alpha-GeSe (space group Pnma), 2D sheet, 4 layers thick by DFT-LDA -> ionization potential (IP) 4.76 eV [measured: GeSe (orthorhombic layered, Pnma): ionisation energy = 5.48 eV (XPS)]
2H-GaS, 2D sheet, 4 layers thick by DFT-LDA -> cleaving energy 0.14 J m-2
Fe3Co3NiPd2 (space group P31m) by MACE-MPA-0 (machine-learned potential) -> G_H 65.42 GPa, polycrystalline Young's modulus (Hill) 173.5 GPa, maximum zone-centre phonon frequency ω_max of the modelled cell 240.3 1/cm, FeCoPd–FeCoNi mixing energy (P3m1 endmembers as reference) 6.848 meV/atom
CoNi(11-20) slab (space group P-6m2), 8.6 Å thin film by r2SCAN meta-GGA (remark: doubtful: it includes the strain energy of another functional's geometry) -> specific surface energy 2.58 J m-2
CSi5 (space group P-6m2) by r2SCAN meta-GGA -> lattice parameter a 3.576 angstrom, c lattice constant 18.07 angstrom
TaWS4 (space group Cm), 2D sheet, 2 layers thick by PBE+D3(BJ) -> mean nearest-neighbor separation 2.423 angstrom, vertical distance between the top and bottom atoms 9.086 angstrom, average layer-to-layer distance 5.935 angstrom
4H-GaSe, 2D sheet, 3 layers thick by r2SCAN+D3(BJ) -> conduction band minimum below the vacuum level 3.87 eV [measured: GaSe (phase not stated): electron affinity = 3.35 eV]
rutile-type ZrO2(001) slab, 6.5 Å thin film by DFT (PBE) -> conduction band minimum below the vacuum level 2.47 eV [measured: ZrO2 (phase not stated): electron affinity = 2.5 eV]
GeO2 (space group P6_422) by DFT (PBE) (remark: doubtful: it includes the strain energy of another functional's geometry) -> ΔE_f -1.47 eV atom⁻¹ [measured: GeO2 (phase not stated): formation enthalpy = -580 kJ/mol, or -2 eV/atom (298 K)]
LaPtIn (space group P-62m) by WC -> D(E) averaged from about 0.4 eV below to about 0.4 eV above E_F 0.662 states/eV per atom
ordered MoS0.5Se1.5 (space group P2/m), 2D sheet, 1-layer slab by r2SCAN+D3(BJ) -> mean nearest-neighbor separation 2.464 angstrom, vertical distance between the top and bottom atoms 3.370 angstrom, lattice parameter a 3.270 angstrom, unit cell dimension b 5.660 angstrom
1T-TaSe2, 2D sheet, 2 layers thick by PBE+D3(BJ) -> cleaving energy 0.64 J m-2